First-principles data

With PBE, we obtain for KBF4 (potassium tetrafluoroborate) [#40] an atomic volume of 16.9 Å³ per atom. In experiments on KBF4 (Pnma), the volume is 11.61 Å³/atom (diffraction).
With r2SCAN, we obtain for Sr4Ni2Cr2O11 [#12] an E_form of -2.38 eV atom⁻¹.
Calculations on CeB3 [#10] with PBE yield a calculated density of 6.19 g cm⁻³, a formation energy with respect to competing phases of 152 meV/atom, an E_coh of 6.22 eV atom⁻¹ and a DOS at the Fermi level of 0.68 per eV per atom.
Calculations on Ti3SbN [#63] with r2SCAN yield an atomic volume of 14.8 Å³ per atom.